Simulation summary

When β-quartz SiO₂ is calculated with MACE-MPA-0 (machine-learned potential), the V/N is 14 A^3/atom. When it is measured, the volume is 13.23 Å³/atom (diffraction).

When Y3Sc2BN6 [Cm] is calculated with SevenNet-0 (machine-learned potential), the V/N is 13 A^3/atom.

When a 2D sheet of ordered Hf₀.₅Zr₀.₅Si₀.₅Ge₀.₅Te₄ (+1% uniaxial strain along the shortest lattice vector) is calculated with r2SCAN, the effective mass of electrons is 0.33 m0.

When rhombohedral Al₇As₄Sb₃ [R3m, #160] is calculated with revTPSS, the effective mass of electrons is 0.11 m0.